First-principles data

We ran HSE06 on In4PAs3 in Pmn21 and found that its theoretical largest Eg near the Fermi energy is 0.588 eV and its theoretical ε(lowest unoccupied) − ε(highest occupied) is 0.588 eV.
We ran LDA on Zr3GeO8 in I-42m, #121 and found that its theoretical largest Eg near the Fermi energy is 4.006 eV and its theoretical ε(lowest unoccupied) − ε(highest occupied) is 4.006 eV.
We ran HSE06@PBE on Ga replacing Al (site 3 of 3) in Al3InZn2O8 in P1, #1 (1 out of 6) and found that its theoretical largest Eg near the Fermi energy is 3.970 eV and its theoretical ε(lowest unoccupied) − ε(highest occupied) is 3.970 eV.
We ran HSE06 on S replacing O (site 3 of 4) in Zn3MgO4 in Pmc21, #26 (1 out of 16) and found that its theoretical largest Eg near the Fermi energy is 2.506 eV and its theoretical ε(lowest unoccupied) − ε(highest occupied) is 2.506 eV. Measurements on Zn3MgO4 (alloy, P63mc) find a band gap of 3.83 eV (film, optical absorption).
We ran HSE06 on FrMnCl3 in P63/mmc and found that its theoretical largest Eg near the Fermi energy is 4.269 eV, its theoretical ε(lowest unoccupied) − ε(highest occupied) is 4.269 eV and its maximum atom-resolved spin moment is 4.562 μ_B.
When Sb substituting for Se (site 2 of 2) in Cu2Al2SSe3 in C2 (1 in 18) is calculated with HSE06, the theoretical largest Eg near the Fermi energy is 1.254 eV, the theoretical ε(lowest unoccupied) − ε(highest occupied) is 0.877 eV, the net spin magnetization integrated over the cell is 1 μ_B and the maximum atom-resolved spin moment is 0.231 μ_B.
When RbPS3 in Immm, #71 is calculated with PBE0, the theoretical largest Eg near the Fermi energy is 3.616 eV and the theoretical ε(lowest unoccupied) − ε(highest occupied) is 3.616 eV.
We ran HSE06 on Si substituting for As in Ga6P4AsSb in Pm (1 in 4) and found that its theoretical largest Eg near the Fermi energy is 0.954 eV and its theoretical ε(lowest unoccupied) − ε(highest occupied) is 0.000 eV.
When Ca substituting for Sr in orthorhombic SrSnO3 in Pnma (1 in 8) is calculated with HSE06, the theoretical largest Eg near the Fermi energy is 3.666 eV and the theoretical ε(lowest unoccupied) − ε(highest occupied) is 3.666 eV. In experiments on undoped SrSnO3 (Pnma), the band gap is 3.9 eV (powder, 295 K, UV-Vis-NIR reflectance).
When I replacing S (5-fold site) in AlRbS2 in Ama2, #40 (1 out of 16) is calculated with HISS, the theoretical largest Eg near the Fermi energy is 1.877 eV, the theoretical ε(lowest unoccupied) − ε(highest occupied) is 1.877 eV, the net spin magnetization integrated over the cell is 1 μ_B and the maximum atom-resolved spin moment is 0.133 μ_B.
We ran SCAN on Ta replacing Sn in wurtz-stannite SnCdAg2S4 (1 out of 4) and found that its theoretical largest Eg near the Fermi energy is 0.984 eV and its theoretical ε(lowest unoccupied) − ε(highest occupied) is 0.000 eV.
We ran HISS on Cr replacing Mo in MoWSSe3 in P-6m2, #187 (1 out of 6) and found that its theoretical largest Eg near the Fermi energy is 0.977 eV and its theoretical ε(lowest unoccupied) − ε(highest occupied) is 0.977 eV.
When CdHg2SeTe2 in I-4m2 is calculated with HISS, the theoretical largest Eg near the Fermi energy is 0.695 eV and the theoretical ε(lowest unoccupied) − ε(highest occupied) is 0.695 eV.
When SnAg2MgTe4 in I-4, #82 is calculated with HISS, the theoretical largest Eg near the Fermi energy is 1.526 eV and the theoretical ε(lowest unoccupied) − ε(highest occupied) is 1.526 eV.
We ran HSE06 on neutral interstitial Se in Zn4MgSe5 in I-4, #82 (30-atom supercell) and found that its theoretical largest Eg near the Fermi energy is 2.444 eV and its theoretical ε(lowest unoccupied) − ε(highest occupied) is 2.444 eV.
We ran DSH on cubic CaF2 and found that its theoretical largest Eg near the Fermi energy is 13.15 eV and its theoretical ε(lowest unoccupied) − ε(highest occupied) is 13.15 eV. In the lab, it shows an optical gap of 11.11 eV (single crystal, synchrotron normal-incidence reflectance).
We ran r2SCAN+rVV10 on S replacing Cl in NbSe2ICl in P-1, #2 (1 out of 6) and found that its theoretical largest Eg near the Fermi energy is 0.604 eV and its theoretical ε(lowest unoccupied) − ε(highest occupied) is 0.604 eV.
When AlFeLa2O6 in C2/m, #12 is calculated with PBEsol+U (remark: doubtful), the theoretical largest Eg near the Fermi energy is 2.346 eV.
When S replacing O (site 4 of 11) in Ca5Ge3O11 in P-1, #2 (1 out of 22) is calculated with GW (G₀W₀@r2SCAN), the theoretical largest Eg near the Fermi energy is 5.827 eV and the theoretical ε(lowest unoccupied) − ε(highest occupied) is 5.827 eV.
We ran LDA on Pb replacing Ga (site 2 of 2) in Al4Ga3BN8 in Cm, #8 (1 out of 12) and found that its theoretical largest Eg near the Fermi energy is 1.955 eV and its theoretical ε(lowest unoccupied) − ε(highest occupied) is 0.094 eV.
When Y replacing Ba in Cu2BaO2 in I41/amd, #141 (1 out of 6) is calculated with r2SCAN, the theoretical largest Eg near the Fermi energy is 1.301 eV and the theoretical ε(lowest unoccupied) − ε(highest occupied) is 0.000 eV.
We ran HSE06 on GaIn6P4As3 in Cm, #8 and found that its theoretical largest Eg near the Fermi energy is 0.801 eV and its theoretical ε(lowest unoccupied) − ε(highest occupied) is 0.801 eV.
When Au substituting for Cd (site 1 of 3) in Cd3ZnSSe3 in Pm (1 in 12) is calculated with r2SCAN, the theoretical largest Eg near the Fermi energy is 0.902 eV and the theoretical ε(lowest unoccupied) − ε(highest occupied) is 0.000 eV.
We ran HSE12s on Pb replacing Cr in CrKS2 in R3m, #160 (1 out of 7) and found that its theoretical largest Eg near the Fermi energy is 0.894 eV, its theoretical ε(lowest unoccupied) − ε(highest occupied) is 0.894 eV, its net spin magnetization integrated over the cell is 17 μ_B and its maximum atom-resolved spin moment is 3.077 μ_B.